First-principles data

Q: What does PBE+D3(BJ) give for Sb$_4$S$_3$Te$_3$ (No. 12) (biaxially strained by -1.5% in the (100) plane)?
A: The total energy per atom referenced to zero strain is 3.206 meV per atom and the average in-plane stress (tensile positive) is -1.211 GPa.

Q: What does GGA-PBEsol give for HfVN$_2$ (No. 187) (remark: without LO-TO splitting)?
A: The highest Γ-point phonon frequency is 674 1/cm.

Q: What does LDA give for Mg$_4$Ni$_3$ (No. 12) (biaxially strained by -4.5% in the (001) plane)?
A: The DOS near E$_F$ (about ±0.2 eV) is 0.604 states/eV per atom.

Q: What does Tersoff (force field) give for GeSi2 (C2/m) (-1.5% biaxial strain in the (001) plane)?
A: The total energy per atom referenced to zero strain is 5.129 meV per atom and the average in-plane stress (tensile positive) is -2.664 GPa.

Task: estimate the r2SCAN+rVV10 result for WSTe (R3m).
Answer: volume 21.4 Å³/atom

Task: estimate the GGA-PBE result for TiNbN$_2$ (No. 123).
Answer: DOS near E$_F$ (about ±0.2 eV) 0.467 states/eV per atom and avg. Fermi velocity v$_F$ 7.604 10⁵ m/s

Task: estimate the MEAM (force field) result for TiAl (No. 129) (ε_[100] = -1%, uniaxial).
Answer: total energy per atom referenced to zero strain 0.749 meV per atom and uniaxial stress (+ tensile, − compressive) -1.442 GPa

Q: What does GW (G0W0 from PBE) give for YTaO4 (Cmmm)?
A: The theoretical electronic band gap is 4.13 eV.
In the lab, YTaO4 (P2/c) shows an optical gap of 5.1 eV (at an unstated temperature, from absorption and luminescence, on a powder).